Compound, Space group, System, Functional, Remark, Result, experimental value
Sn6AsTe3S2, C2/m, "(010) surface, 6.4 Å film", MACE-MPA-0 (machine-learned potential), -, surface formation energy 0.34 J/m², -
NiAl4, I4/mmm, "(110) surface, 3.9 Å film", SOGGA, -, E_vac − EF 4.48 eV, -
dicobalt carbide, Pnnm, -, r2SCAN+rVV10, -, V/N 8.8 Å³/atom, volume = 9.38 Å³/atom (diffraction)
AgCu7, P4/mmm, "(110) surface, 7.4 Å film", r²SCAN, -, average nearest-neighbor distance 2.475 Å; extent of the slab's atomic coordinates along the surface normal 6.157 Å; minimum atomic pair distance r_min 2.434 Å, -
YRuZn2, I4/mmm, "neutral Ru vacancy, 32-atom cell, from the pure elements", optPBE-vdW, doubtful: it includes the strain energy of another functional's geometry, energy of formation 1.06 eV, -
Cs2CdS2, Ibam, "Zn_Cd, 1 in 6", vdW-DF3-opt2, -, calculated maximum bandgap in the neighbourhood of the Fermi energy 2.124 eV; calculated electronic gap between occupied and empty levels 2.124 eV, -
Cu2ZnSiO4, C2/m, -, r²SCAN, -, calculated maximum bandgap in the neighbourhood of the Fermi energy 1.495 eV; calculated electronic gap between occupied and empty levels 1.495 eV, -
Mo2V2S3Te5, P3m1, -, LDA, -, D(E) averaged from about 0.4 eV below to about 0.4 eV above EF 0.443 states/eV per atom; spin polarisation of the electronic states near the Fermi level -9.35 %; largest atomic spin magnetic moment 0.475 Bohr magnetons, -